HSE06 predicts that substitutional Cl on the S site (next to 6 Pb) in Pb6SnS7 (space group R-3) (1/28 substitution) (remark: doubtful: the k-mesh, or the interpolation on it, may be too coarse) has a calculated widest gap near the Fermi level of 0.684 eV.
DD-PBE0 predicts that tetragonal perovskite SnTiO3 (space group P4mm) has a calculated widest gap near the Fermi level of 2.199 eV and a calculated gap between filled and empty levels of 2.199 eV. Experiment gives SnTiO3 (R-3) a band gap of 1.82 eV (powder, diffuse reflectance).
HSE06 predicts that perovskite GdScO3 has a calculated widest gap near the Fermi level of 6.127 eV, a calculated gap between filled and empty levels of 6.127 eV and a largest spin moment on one atom of 6.863 μB.
HSE06 predicts that substitutional Cd on the Mo site in MoO3-II (1/8 substitution) (remark: doubtful) has a calculated widest gap near the Fermi level of 1.926 eV. As measured, undoped MoO3 (orthorhombic alpha-MoO3, Pnma) has a band gap of 3.2 eV.